DFT results

Ga4Al2P5As [Cm, #8] | rSCAN | theoretical width of the largest electronic gap close to E_F: 1.776 eV | theoretical energy of the lowest unoccupied state relative to the highest occupied state: 1.776 eV
Hf3S4Se2, neutral missing Se atom in a sheet, calculated in a cell of 27 atoms | GGA-PBE | theoretical width of the largest electronic gap close to E_F: 1.338 eV | theoretical energy of the lowest unoccupied state relative to the highest occupied state: 0.000 eV
Bi3SbTe6 [R3m, #160], Hf replacing Bi (site 2 of 3), 1 out of 12 | rev-vdW-DF2 | theoretical width of the largest electronic gap close to E_F: 0.452 eV | theoretical energy of the lowest unoccupied state relative to the highest occupied state: 0.000 eV
LiAgTa2O6 [R3, #146], neutral missing O atom (4-fold site), calculated in a cell of 40 atoms | HSE06 hybrid DFT | theoretical width of the largest electronic gap close to E_F: 1.610 eV | theoretical energy of the lowest unoccupied state relative to the highest occupied state: 1.529 eV
PbSn3O8 [Cmmm, #65], neutral missing O atom (site 2 of 3), calculated in a cell of 24 atoms | vdW-DF-cx | theoretical width of the largest electronic gap close to E_F: 0.739 eV | theoretical energy of the lowest unoccupied state relative to the highest occupied state: 0.739 eV
ScGaAlInO6 [R3, #146], Si replacing Al, 1 out of 4 | r2SCAN+rVV10 | theoretical width of the largest electronic gap close to E_F: 3.596 eV | theoretical energy of the lowest unoccupied state relative to the highest occupied state: 0.000 eV
GaAl3O6 [R3, #146], Hg replacing Al (site 3 of 3), 1 out of 12 | LAK | theoretical width of the largest electronic gap close to E_F: 3.713 eV | theoretical energy of the lowest unoccupied state relative to the highest occupied state: 0.000 eV [expt.: GaAl3O6 (alloy, R-3c): band gap = 7.88 eV (film, XPS energy-loss onset)]
Cs2BiSbO4 [C2, #5], N replacing O (next to 1 Sb), N doping level: 25% | HSE06 hybrid DFT | theoretical width of the largest electronic gap close to E_F: 1.392 eV | theoretical energy of the lowest unoccupied state relative to the highest occupied state: 1.072 eV | M_tot per cell: 1 Bohr magnetons | maximum atom-resolved spin moment: 0.351 Bohr magnetons
Mg5ZnO6 [Cm], neutral O vacancy (site 2 of 6), 36-atom cell | HSE06 hybrid DFT | theoretical width of the largest electronic gap close to E_F: 2.315 eV | theoretical energy of the lowest unoccupied state relative to the highest occupied state: 2.315 eV
In3GaAl2P6 [P3m1, #156] | GGA-PBEsol | theoretical width of the largest electronic gap close to E_F: 0.802 eV | theoretical energy of the lowest unoccupied state relative to the highest occupied state: 0.802 eV
K2Be2AsP [P-6m2], Ge substituting for As, 1 in 4 | HSE06 hybrid DFT | theoretical width of the largest electronic gap close to E_F: 0.852 eV | theoretical energy of the lowest unoccupied state relative to the highest occupied state: 0.000 eV
Ru4Ge3Si [R3], neutral Ge-on-Si antisite, 32-atom cell | SCAN | theoretical width of the largest electronic gap close to E_F: 0.221 eV | theoretical energy of the lowest unoccupied state relative to the highest occupied state: 0.221 eV
SnSeO4 [Pnma, #62] | rSCAN | theoretical width of the largest electronic gap close to E_F: 3.086 eV | theoretical energy of the lowest unoccupied state relative to the highest occupied state: 3.086 eV
InScZnO4 [R3m, #160], neutral missing O atom (next to 3 In and 1 Zn), calculated in a cell of 28 atoms | GGA-PBE | theoretical width of the largest electronic gap close to E_F: 1.360 eV | theoretical energy of the lowest unoccupied state relative to the highest occupied state: 1.360 eV
Ge5Si9 [R3m, #160] | HSE06@PBE (remark: doubtful) | theoretical width of the largest electronic gap close to E_F: 0.981 eV | theoretical energy of the lowest unoccupied state relative to the highest occupied state: 0.981 eV
rhombohedral BaTiO3 | r2SCAN meta-GGA | theoretical width of the largest electronic gap close to E_F: 2.857 eV | theoretical energy of the lowest unoccupied state relative to the highest occupied state: 2.857 eV [expt.: BaTiO3 (P4mm): band gap = 3.2 eV]
wurtzite ZnS [P63mc, #186], neutral H at an interstitial site, biaxial ε_∥ = -0.5% on (0001), 36 atoms/cell | PBE+D4 (remark: doubtful: the moment doesn't fit the electron count, so bands are partly filled on this k-mesh) | theoretical width of the largest electronic gap close to E_F: 1.696 eV | theoretical energy of the lowest unoccupied state relative to the highest occupied state: 0.000 eV [expt.: undoped ZnS (2H, P63mc): band gap = 3.91 eV (2 K, gap at Gamma)]
rock salt NaI, neutral missing I atom, calculated in a cell of 32 atoms | GGA-PBEsol | theoretical width of the largest electronic gap close to E_F: 2.758 eV | theoretical energy of the lowest unoccupied state relative to the highest occupied state: 0.153 eV [expt.: undoped NaI (Fm-3m): band gap = 5.9 eV]
rock salt SnSe [Fm-3m, #225], neutral O at an interstitial site, calculated in a cell of 32 atoms | GGA-PBE | theoretical width of the largest electronic gap close to E_F: 0.365 eV | theoretical energy of the lowest unoccupied state relative to the highest occupied state: 0.000 eV [expt.: undoped SnSe (orthorhombic, Pnma): band gap = 0.9 eV]
MoWS4, neutral S-on-W antisite in a sheet, 36-atom cell | GGA-PBEsol | theoretical width of the largest electronic gap close to E_F: 0.639 eV | theoretical energy of the lowest unoccupied state relative to the highest occupied state: 0.442 eV
SrMg2N2 [P-3m1, #164], S replacing N, 1 out of 12 | r2SCAN meta-GGA | theoretical width of the largest electronic gap close to E_F: 2.311 eV | theoretical energy of the lowest unoccupied state relative to the highest occupied state: 0.000 eV
stishovite (SiO2) | GGA-PBE | theoretical width of the largest electronic gap close to E_F: 5.404 eV | theoretical energy of the lowest unoccupied state relative to the highest occupied state: 5.404 eV [expt.: optical gap = 8.75 eV (single crystal, 290 K, optical absorption threshold)]
4H-SiC [P63mc, #186], Sb replacing Si (site 2 of 2), 1 out of 16 | MS2 | theoretical width of the largest electronic gap close to E_F: 2.385 eV | theoretical energy of the lowest unoccupied state relative to the highest occupied state: 0.000 eV [expt.: undoped SiC (4H, P63mc): band gap = 3.26 eV (indirect)]
Sc2Ge2S5, two-dimensional structure | GGA-PBE | theoretical width of the largest electronic gap close to E_F: 0.955 eV | theoretical energy of the lowest unoccupied state relative to the highest occupied state: 0.955 eV
CaZn2P2 [P-3m1, #164], neutral H at an interstitial site, calculated in a cell of 30 atoms | GGA-PBEsol | theoretical width of the largest electronic gap close to E_F: 0.443 eV | theoretical energy of the lowest unoccupied state relative to the highest occupied state: 0.000 eV
Ga4P3As [R3m, #160], S replacing P (site 1 of 3), 1 out of 12 | GGA-PBEsol (remark: doubtful) | theoretical width of the largest electronic gap close to E_F: 0.531 eV [expt.: GaP0.75As0.25 (alloy, F-43m): band gap = 2.12 eV (300 K, indirect, single-crystal epitaxial film, optical measurement)]
CaCN2 [R-3m, #166], neutral missing C atom, calculated in a cell of 52 atoms | GGA-PBE | theoretical width of the largest electronic gap close to E_F: 2.045 eV | theoretical energy of the lowest unoccupied state relative to the highest occupied state: 1.172 eV
HfZr3O8 [Amm2, #38] | DFT-LDA | theoretical width of the largest electronic gap close to E_F: 4.021 eV | theoretical energy of the lowest unoccupied state relative to the highest occupied state: 4.021 eV
antifluorite K2O, F replacing O, 1 out of 8 | PBE0 (remark: doubtful: the moment doesn't fit the electron count, so bands are partly filled on this k-mesh) | theoretical width of the largest electronic gap close to E_F: 2.340 eV | theoretical energy of the lowest unoccupied state relative to the highest occupied state: 0.000 eV | M_tot per cell: 0.750 Bohr magnetons | maximum atom-resolved spin moment: 0.011 Bohr magnetons
ScGaO3 [Cm, #8], Cd replacing Sc (6-fold site), 1 out of 6 | GGA-PBE | theoretical width of the largest electronic gap close to E_F: 2.586 eV | theoretical energy of the lowest unoccupied state relative to the highest occupied state: 0.000 eV
GeSi2N4 [Pm, #6] | DFT-LDA | theoretical width of the largest electronic gap close to E_F: 3.473 eV | theoretical energy of the lowest unoccupied state relative to the highest occupied state: 3.473 eV
SnGeSi2C4 [Pm, #6], neutral Ge-on-Sn antisite defect, calculated in a cell of 32 atoms | PBE0@PBE | theoretical width of the largest electronic gap close to E_F: 2.556 eV | theoretical energy of the lowest unoccupied state relative to the highest occupied state: 2.556 eV